According to rVV10, FeIr6Cu (space group P4/mmm) (-3.6% uniaxial strain along [110]) has a V/N of 14.1 Å^3/atom.
At the DFT-PBEsol level, intermetallic HfFeRhIn (space group #129) shows a V/N of 15.4 Å^3/atom.
At the DFT (r2SCAN) level, FePt3Ni4 (space group Immm) shows a V/N of 12.7 Å^3/atom.
According to OFR2, PbZrN2 (lead zirconium nitride) (space group #122) has a V/N of 18.3 Å^3/atom.
According to PET-MAD-S 1.6+D3(BJ) (machine-learned potential), C3H5N9 (space group #2) (pressurized to 3 GPa) has a V/N of 8.4 Å^3/atom. In experiments on C3H5N9 (P-1) at ambient pressure, the volume is 9.92 Å³/atom (150 K, diffraction).
According to SG4, Pb2Mg2SSe3 (space group #99) (+3% isotropic strain within the (110) plane) has a V/N of 25.2 Å^3/atom.
According to MS1, Nb2MoIrO8 (niobium molybdenum iridium oxide) (space group #44) has a V/N of 11.4 Å^3/atom.
According to TPSS, BaCaSnBiO6 (space group #216) (pressurized to 3 GPa) has a V/N of 14.9 Å^3/atom.
At the DFT (r2SCAN) level, WMo2 (space group P-1) (at 15 GPa) shows a V/N of 15.1 Å^3/atom.
According to DFT (r2SCAN), Ru12Al2Ge (space group I4/m) has a V/N of 13.7 Å^3/atom.
According to MEAM (force field), intermetallic MnCo2Ni9 (space group #139) (ordered I4/mmm structure with 56% unlike-atom pairs) has a V/N of 11.1 Å^3/atom.
According to optB86b-vdW, intermetallic Au6Al (space group #148) has a V/N of 17.3 Å^3/atom.
According to DFT (LDA), BaSrCa2Zn4Si4 (space group #12) has a V/N of 21.6 Å^3/atom.
According to MACE-MPA-0 (machine-learned potential), Sc8Ge4O (space group #166) (pressurized to 5 GPa) has a V/N of 18.6 Å^3/atom.
According to CAM-B3LYP, ZnInPSe (space group #160) has a V/N of 24.6 Å^3/atom.
According to DFT (r2SCAN), Ga4Al3Sb2As5 (space group R3m) has a V/N of 24.6 Å^3/atom.
According to MACE-MPA-0 (machine-learned potential), intermetallic NbMoCu2Al4 (space group #5) has a V/N of 14.8 Å^3/atom.
At the DFT (r2SCAN) level, Li6PO5I (space group #216) shows a V/N of 11.4 Å^3/atom.
At the PET-OMat-S (machine-learned potential) level, rocksalt yttrium monoantimonide shows a V/N of 29.9 Å^3/atom. When it is measured, the volume is 29.28 Å³/atom (diffraction).
According to SevenNet-l3i5 (machine-learned potential), AgYIn2I6 (silver yttrium indium iodide) (space group #146) has a V/N of 44.5 Å^3/atom.
At the DFT (r2SCAN) level, KRhSe2 (space group R-3m) (-2% uniaxial strain along [0001]) shows a V/N of 22.6 Å^3/atom.
At the r2SCAN+D3(BJ) level, C24H12Cl4N4O2S8 (space group #2) (pressurized to 0.5 GPa) shows a V/N of 12.3 Å^3/atom. As measured, C24H12Cl4N4O2S8 (P-1) at ambient pressure has a volume of 13.26 Å³/atom (293 K, diffraction).
At the PET-OMat-S (machine-learned potential) level, AgNi2InSb (silver nickel indium antimonide) (space group #156) shows a V/N of 17.5 Å^3/atom.
At the DFT (r2SCAN) level, Mg3S2Se (space group #8) shows a V/N of 23.7 Å^3/atom.